ZnGeCSe (space group R3m) was studied in PET-OMAD-S (machine-learned potential), where its enthalpy of formation equals 0.19 eV/atom.
scandium gallium oxide (ScGaO3) (space group C2/m) was studied in SevenNet-l3i5 (machine-learned potential), where its VRH shear modulus G equals 63.47 GPa, its E_VRH equals 166.1 GPa, its Voigt-Reuss-Hill Poisson ratio ν_VRH equals 0.308, its longitudinal wave velocity of the polycrystalline aggregate equals 7.178 km/s, its transverse elastic wave velocity in the polycrystal equals 3.779 km/s and its elastic-constant Debye temperature TD equals 547.2 K.
A (010) slab of LaSbO4 (space group Pbcn) (6.5 Å film) was studied in r2SCAN, where its IP equals 5.59 eV.
A neutral S(Mo) center (next to 3 S and 3 Se) in ordered MoS0.5Se1.5 (space group P3m1) (under -1% of biaxial strain in the (0001) plane, 24-atom cell, from the pure elements) was studied in LDA (remark: doubtful: it includes the strain energy of another functional's geometry), where its E_form equals 5.61 eV.
Within PBEsol, a (110) slab of zinc blende CdSe (12.9 Å film) is found to have an avg. NN distance rNN of 2.600 angstrom, a slab thickness between the outermost nuclei of 11.19 angstrom and a shortest interatomic distance of 2.579 angstrom.
Within r2SCAN+rVV10, hafnium molybdenum carbide (HfMoC) (space group P3m1) is found to have an electronic DOS in a window of about ±0.4 eV centered on the Fermi energy of 0.504 states/eV per atom.
The (001) surface of α-PbO2-type GeO2 (space group Pbcn) (7.3 Å film) was studied in PBEsol (remark: doubtful: it includes the strain energy of another functional's geometry), where its specific surface energy equals 1.51 J/m2.
A (010) slab of SiO2 (space group Cc) (8.8 Å film) was studied in BLYP+D3(BJ) (remark: doubtful: it includes the strain energy of another functional's geometry), where its specific surface energy equals 1.85 J/m2. Experiment gives SiO2 (phase not stated) a mean surface energy of 0.287 J/m² (surface free energy in vacuo).
vanadium ruthenium cobalt silicide (V2RuCoSi2) (space group Pmn21) was studied in BLYP (remark: doubtful: it includes the strain energy of another functional's geometry), where its enthalpy of formation equals -0.34 eV/atom.
Within PBEsol+D3(BJ), a neutral H vacancy in Na2H (space group P-3m1) (27-atom cell) is found to have an electronic DOS in a window of about ±0.4 eV centered on the Fermi energy of 0.210 states/eV per atom.
Within RPBE, a Pd(Ir) center in Ir (1 in 27) is found to have an electronic DOS in a window of about ±0.4 eV centered on the Fermi energy of 0.988 states/eV per atom.
Within LDA, L12 Fe3Ga is found to have a mean atomic volume of 11.2 Å3/atom. As measured, Fe3Ga (Pm-3m) has a volume of 12.67 Å³/atom (diffraction).
Within PBE+D3(BJ), a (010) slab of ordered Ga0.4Al0.6Sb (space group Cm) (4.4 Å film) is found to have an IP of 5.11 eV.
Within r2SCAN, a (010) slab of InGaPAs (space group Cm) (8.2 Å film) is found to have a calculated smallest valence-to-conduction band gap at the same k-point of 1.759 eV.
A (110) slab of manganese zinc sulfide (MnZnS2) (space group P4/mmm) (9.8 Å film) was studied in LDA, where its net magnetization equals 1.03 μB/atom.
CsRbSb4S8 (space group P1) was studied in LDA (remark: doubtful: it includes the strain energy of another functional's geometry), where its energy of mixing ΔE_mix (reference states: CsSb2S4 and RbSb2S4, both in space group P-1) equals 1.608 meV per atom.
Within PBE+D3(BJ), a sheet of 2H-WSSe (space group P63mc) (2 layers) is found to have a conduction-band effective mass of 0.61 m_e.
ZrSiO4 (space group I41/amd) was studied in LDA, where its unit-cell edge length a equals 6.551 angstrom, its c-axis lattice parameter equals 5.949 angstrom, its D_calc equals 4.769 g cm⁻³, its avg. NN distance rNN equals 1.707 angstrom and its shortest interatomic distance equals 1.629 angstrom. When it is measured, a = 6.604, c = 5.979 Å (zircon, powder, synthetic, undoped, X-ray diffraction) and the density is 4.69 g/cm³ (zircon, 298 K).
Within PET-MAD-S 1.6 (machine-learned potential), the (10-10) surface of Ga3AlIn2N6 (space group P31m) (4.9 Å film) is found to have a specific surface energy of 1.71 J/m2.
A slab cut parallel to the (001) plane of manganese oxide (MnO) (about 11 Å thick, with Cu for the outermost Mn) was studied in LDA, where its electronic DOS in a window of about ±0.2 eV centered on the Fermi energy equals 0.438 states/eV per atom, its spin polarization near EF equals 42.84 % and its maximum local spin moment equals 3.557 μB.
Within PBEsol, a (010) slab of titanium silicide (TiSi) (space group Cmmm) (8.3 Å film) is found to have a WF of 3.66 eV.
A (11-20) slab of ZnSnAsSb (space group R3m) (4.3 Å film) was studied in BLYP, where its IP equals 4.58 eV.
A neutral O vacancy (site 6 of 6) in NbTi3O8 (space group Pmm2) (24-atom cell) was studied in r2SCAN, where its mean radial displacement of the defect's first coordination shell (positive outward) equals 0.013 angstrom and its maximum atomic displacement in the host lattice equals 0.154 angstrom.
Within PBEsol, the (100) surface of HfSnS4 (space group P21) (12.4 Å film) is found to have a specific surface energy of 0.53 J/m2.
MoSiC2 (space group P63mc) was studied in MACE-MPA-0 (machine-learned potential), where its elastic stiffness c44 equals 72.66 GPa, its Voigt-Reuss-Hill Poisson ratio ν_VRH equals 0.274, its longitudinal wave velocity of the polycrystalline aggregate equals 7.353 km/s, its transverse elastic wave velocity in the polycrystal equals 4.101 km/s and its elastic-constant Debye temperature TD equals 599.8 K.
Within PBE, a neutral Ti-on-Si antisite (site 3 of 6) in HfZr2TiSi8 (space group Cm) (24-atom cell, from the pure elements) is found to have an E_form of 1.32 eV.
An As(Si) center in lanthanum copper silicide (LaCu2Si2) (space group I4/mmm) (1 in 10) was studied in r2SCAN, where its unit-cell edge length a equals 4.159 angstrom, its c-axis lattice parameter equals 9.913 angstrom, its mean dopant-site bond length (CN = 5) equals 2.552 angstrom and its per-atom volume change ΔV/V0 equals 0.709 %.
Within PBEsol, the Cu-Sn-Bi compound Cu2SnBi (space group P-6m2) is found to have an enthalpy of formation of 0.02 eV/atom.
CsRbKCrF6 (space group F-43m) was studied in PBEsol, where its transverse elastic wave velocity in the polycrystal equals 2.089 km/s and its elastic-constant Debye temperature TD equals 268.3 K.
The (010) surface of TiAl2 (space group Cmmm) (12.1 Å film) was studied in PBEsol, where its WF equals 4.31 eV.
A (11-20) slab of A-type Y2O3 (space group P-3m1) (11.0 Å film) was studied in HSE06@PBE, where its calculated band gap equals 4.23 eV. Experimentally, bulk Y2O3 (Ia-3) has a band gap of 5.6 eV (approximate value).
A (110) slab of WGeSi (space group Cmcm) (12.1 Å film) was studied in r2SCAN+rVV10, where its WF equals 4.70 eV.